Computed values

compound & space group & case & theory & remark & calculated E_g^dir [eV] & observed \\
\hline
Mg₃ICl₅ & P31m & - & HSE06@PBE & - & 5.955 & - \\
(100)-oriented ordered Ge₀.₈Si₀.₂ surface & C2/m & hydrogen-terminated film, 5.7 Å thick & HSE06@PBE & - & 2.500 & Ge0.8Si0.2 (hexagonal (lonsdaleite, 2H) random alloy, P63/mmc): band gap 0.57 eV (nanostructure, 4 K, photoluminescence) \\
silica & - & (001)-oriented film, thickness ≈ 9 Å, Se substituted for the outermost O & LDA & - & 2.246 & - \\
Al3As2Sb & Imm2 & (100) surface, 6.2 Å film & HSE06 & - & 0.929 & - \\
KAlF4 & I-4m2 & (100) surface, 7.3 Å film & HSE06@PBE & - & 8.578 & - \\
K4ZnPAs & R3m & - & PW91 & - & 1.062 & - \\
rock-salt PbTe & Fm-3m & - & revPBE & - & 0.745 & smallest direct gap 0.32 eV (rocksalt, 300 K, direct) \\
ordered In₀.₅Ga₀.₅Se & Cm & ultrathin sheet, layer count 1 & r2SCAN+D3(BJ) & - & 2.222 & - \\
(001)-oriented rocksalt lead selenide surface & - & 15.5 Å thin film & PBE & - & 0.775 & bulk PbSe (rocksalt, Fm-3m): smallest direct gap 0.29 eV (300 K, direct) \\
(010)-oriented zirconia surface & Pnma & 6.0 Å thin film & HSE06 & - & 6.290 & bulk ZrO2 (monoclinic, P21/c): smallest direct gap 5.3 eV (electron energy loss spectroscopy) \\
(112̄0)-oriented CdHgSSe surface & R3m & 8.4 Å thin film & LDA & - & 0.899 & - \\
thorite (thorium silicate) & - & - & HSE06 & - & 7.077 & - \\
(100)-oriented orthorhombic zinc silicon nitride surface & - & 5.2 Å thin film & HSE06@PBE & - & 3.783 & - \\
3R-molybdenum diselenide & - & ultrathin sheet, 2-layer-thick film & MS2 & - & 1.435 & bulk MoSe2 (P63/mmc): smallest direct gap 1.47 eV (single crystal, optical absorption) \\
InGaPAs & R3m & (11-20) surface, 4.1 Å film & HSE06@PBE & - & 2.547 & - \\
KTlBr₂ & P3̄m1 & - & PBE & - & 3.173 & - \\
4H-tin disulfide & P6₃mc & ultrathin sheet, 3-layer-thick film & PBEsol+D3(BJ) & - & 1.538 & bulk SnS2 (CdI2 type, P-3m1): smallest direct gap 2.88 eV (single crystal, forbidden direct transitions, optical absorption) \\
KI & - & (001) film, about 10 Å thick, with Cs for the outermost K & r2SCAN+D4 & - & 4.412 & - \\
ScInAl₂N₄ & P3m1 & - & LDA & - & 1.587 & - \\
(100)-oriented Si₃GeSn₂ surface & Imm2 & hydrogen-terminated film, 4.2 Å thick & PBE & - & 1.297 & - \\
NaLuO₂ & I4₁/amd & - & PBE0@PBE & - & 6.637 & - \\
GeSb₂Se₂Te₂ & R3m & ultrathin sheet, layer count 1 & HSEsol & doubtful & 0.475 & - \\
InGaAlN3 & P21 & - & HSE06@PBE & - & 3.046 & - \\
(110)-oriented ordered Sn₀.₅Si₀.₅O₂ surface & C222₁ & 15.8 Å thin film & PBE & - & 2.718 & - \\
InYAl₂N₄ & P3m1 & - & PBE0@PBE & - & 3.125 & - \\
Sn2GeSi & C2/m & (001) surface, 7.5 Å film, hydrogen-capped & PBE & - & 0.793 & - \\
Sc5InN6 & C2/m & (010) surface, 14.5 Å film & PBE & - & 0.547 & - \\
TiAsCl & P3m1 & ultrathin sheet, 2-layer-thick film & HSEsol & - & 1.250 & - \\
(001)-oriented GeSi₂ surface & C2/c & hydrogen-terminated film, 6.5 Å thick & PBE & - & 1.220 & - \\
(112̄0)-oriented SnGe₄STe₄ surface & R3m & 6.3 Å thin film & PBEsol & - & 0.520 & - \\
(112̄0)-oriented K₂PtSi₂ surface & P3̄m1 & 5.7 Å thin film & r2SCAN & doubtful: the cells may differ in a second way, such as a distortion that only some of them made, so their differences needn't come from the stated change & 0.491 & - \\
BaSrO2 & - & (11-20) film, about 8 Å thick ({110} on the underlying cubic axes), with Pb for the outermost Ba & r2SCAN & - & 3.364 & - \\